Computed values

Within r2SCAN, CuAlBr4 (P-42c) is found to have an E_form of -0.99 eV per atom.

Within r²SCAN+rVV10, RbOs2O6 (Fd-3m) is found to have an E_form of -1.36 eV per atom.

Within r²SCAN+rVV10, Pb(OH)2 (lead(II) hydroxide) (Fdd2, No. 43) is found to have an E_form of -1.11 eV per atom. In the lab, Pb(OH)2 (orthorhombic) shows a formation enthalpy of -514.6 kJ/mol (298 K).

Within r²SCAN+U, BiFeO3 (BFO) (Pcca, No. 54) is found to have a rigidity modulus of 32.8 GPa and a Young's modulus (Y) of 87 GPa.

sodium copper selenide (NaCuSe) (P4/nmm, No. 129) was studied in r²SCAN with spin-orbit coupling, where its energy gap from the r2SCAN meta-GGA with spin-orbit interaction equals 0.52 eV.

LiPbBr3 (R3c) (gap: HSE06, wavelength: 589, thickness: 500) was studied in PBE with spin-orbit coupling, by independent particles and with the shift to HSE06's gap, where absorption reaches 1 per μm (remark: by direct transitions alone, 0.07 eV above the indirect gap), where its optical absorption edge (taken at α = 1 μm⁻¹, SOC included) equals 3.46 eV.

Within r²SCAN+rVV10, potassium lead sulfide (K2Pb2S3) (C2/c, No. 15) is found to have a magnetization M of 0.00 Bohr magnetons per atom.

Within RPBE, the (010) face of niobium nickel boride (NbNiB) (Cmcm, No. 63) is found to have an O adsorption energy (RPBE) of -0.88 eV.

ThCr2Si2-type SrCo2Si2 was studied in PBE, where its mass density equals 5.22 g/cm3, its E_compound − E_competing phases equals -1 meV/atom, its energy of cohesion equals 4.68 eV per atom and its density of states at the Fermi level equals 0.38 per eV per atom.

Within r²SCAN+rVV10, NaMnHS (Cc, No. 9) is found to have a mass density of 2.76 g/cm3 and an energy of cohesion of 3.20 eV per atom.

Within r²SCAN+rVV10, cubic CsHgCl3 (Pm-3m) is found to have a volume of 29.5 Å^3/atom. In experiments on CsHgCl3 (Pm-3m), the volume is 32.20 Å³/atom (diffraction).

Within r2SCAN, barium copper oxide (Ba4CuO5) (Immm, No. 71) is found to have a calculated direct gap E_g^dir of 1.07 eV.

Within HSE06, LaVO4 (lanthanum vanadate) (Cmcm, No. 63) is found to have a calculated VBM–CBM gap of 4.74 eV. Experiment gives LaVO4 (monoclinic monazite, P21/c) a band gap of 3.5 eV (powder).

α-TiAu was studied in PBE, where its mass density equals 11.85 g/cm3, its E_compound − E_competing phases equals -16 meV/atom, its energy of cohesion equals 4.61 eV per atom and its density of states at the Fermi level equals 0.53 per eV per atom.

LiClO4·H2O (C2/c) was studied in r2SCAN, where its magnetization M equals 0.00 Bohr magnetons per atom.

Within r2SCAN, BaSrBe4P4 (P4/mmm) is found to have an E_form of -0.85 eV per atom.